Computed values

Calculations on rhombohedral Sb (space group R-3m) (+1.2% biaxial strain in the (0001) plane) with PBEsol yield a calculated band gap of 0.00 eV. As measured, unstrained Sb (amorphous) has a band gap of 0.1 eV. Calculations on HfCl (space group #166) with LDA (remark: doubtful: it includes the strain energy of another functional's geometry) yield a formation energy of -1.47 eV per atom. Calculations on Mn4N (space group #221) with PBEsol yield a density of states at the Fermi level of 1.038 states/eV per atom, a spin polarisation near the Fermi level of 62.93 %, a shear modulus (Hill average) of 158.5 GPa, a Young's modulus (Hill average) of 391.1 GPa, an elastic constant C11 of 493.6 GPa and an elastic constant C12 of 120.0 GPa. Calculations on orthorhombic FeB4 (biaxially strained by -0.8% in the (100) plane) with PBEsol yield a longest distance from Fe to its first shell of neighbours of 2.237 Å and a strain normal to the (100) plane of 0.664 %. Calculations on ZrVC2 (space group P4/mmm) (on the lattice of ZrTaC2) with r2SCAN yield a density of states within about 0.2 eV of the Fermi level of 0.530 states/eV per atom and a mean Fermi velocity of 3.780 10⁵ m/s. With WC, we obtain for AgO (space group P21/c) (+1.6% biaxial strain in the (001) plane) (remark: doubtful) an energy relative to the unstrained cell of 1.852 meV/atom and a mean in-plane stress, positive in tension of 1.464 GPa. With PBEsol, we obtain for HfTiGeSi3 (space group #5) (biaxially strained by -1.2% in the (001) plane) a density of states within about 0.2 eV of the Fermi level of 0.346 states/eV per atom. With PBEsol, we obtain for Fe5Pt2Ni4Ag (space group Pmm2) a formation energy of -0.02 eV per atom. With PBEsol, we obtain for TaC (space group #194) (optimized from the NiAs prototype) a density of 13.91 g/cm³, a mean distance to the nearest neighbour of 2.262 Å, a lattice constant a of 3.104 Å, a lattice constant c of 5.522 Å and a shortest distance from Ta to another atom of 2.262 Å. Experimentally, TaC (NaCl type, Fm-3m) has a density of 14.5 g/cm³ (X-ray density). Calculations on natrite (Na2CO3) (biaxially strained by +1.2% in the (100) plane) with revPBE+D3(BJ) yield a volume of 11.6 Å³ per atom. In experiments on unstrained Na2CO3 (C2/m), the volume is 11.56 Å³/atom (295 K, diffraction). With r2SCAN, we obtain for HgZnS2 (space group #186) a volume of 22.6 Å³ per atom. With PBEsol, we obtain for Ni3Zn3GaSb (space group #38) (+2.4% biaxial (001) strain at constant perpendicular cell length) a mean distance to the nearest neighbour of 2.534 Å, a shortest distance from Ga to its first shell of neighbours of 2.505 Å and a longest distance from Ga to its first shell of neighbours of 2.924 Å. Calculations on V2O5 (space group #12) with PET-OMAD-S+D3(BJ) (machine-learned potential) yield an energy relative to the Pmmn structure of 132.5 meV/atom. Calculations on LaScPb (space group #139) with r2SCAN yield a density of states within about 0.2 eV of the Fermi level of 1.417 states/eV per atom, a shear modulus (Hill average) of 28.21 GPa, a Young's modulus (Hill average) of 72.61 GPa, an elastic constant C11 of 89.28 GPa, an elastic constant C12 of 44.61 GPa and an elastic constant C13 of 32.19 GPa. With HSE06, we obtain for a two-dimensional (2D) nanosheet of CrSiTe3 (ε_biax = +1% in plane) a largest spin moment on one atom of 3.438 μB. With PBE, we obtain for a sheet of TaSe2 (+1.5% uniaxial strain along a shortest lattice vector) a calculated band gap of 0.00 eV. Calculations on MgZnTe2 (space group P-4m2) (+3% biaxial strain in the (001) plane, other dimensions held) with HSE06@PBE yield a calculated band gap of 2.12 eV. Calculations on In3AlO6 (space group #146) (biaxially strained by -1.2% in the (10-10) plane) with PBE (remark: doubtful) yield a hole mass (harmonic mean over directions) of 2.455 m_e. With PBE, we obtain for Sr2TiNbO6 (space group #123) (biaxially strained by -2% in the (001) plane) an energy relative to the unstrained cell of 13.22 meV/atom and a mean in-plane stress, positive in tension of -8.275 GPa. Calculations on Tl2In2V2O7 (space group #164) with PBE+U yield a largest spin moment on one atom of 0.000 μB. With HSE06, we obtain for Cr2AlNbSe6 (space group #146) (biaxially strained by +1.5% in the (0001) plane) a calculated band gap of 0.00 eV. With HSE06@PBE, we obtain for Hf3Si3N8 (space group P-6) a calculated band gap of 3.46 eV. Calculations on Ta2O5 (space group #8) (+1.5% [001]/[010] shear strain) with PBEsol yield a mean electron effective mass of 2.41 electron masses. With HSE06, we obtain for zinc-blende ZnS (space group #216) a calculated smallest direct gap of 3.467 eV. When it is measured, the band gap is 3.68 eV (zinc blende, direct, bulk).